Calculated properties

crystal, symmetry, method, result, experiment
"AlN: AlN with 3 H added, in charge state +1, structure df8b93", -, PBEsol, energy from the start 0.45 eV, -
monoclinic WHgO4, "C2/c, monoclinic", r²SCAN, volume 13.7 Å³/atom, "volume = 13.47 Å³/atom (295 K, diffraction)"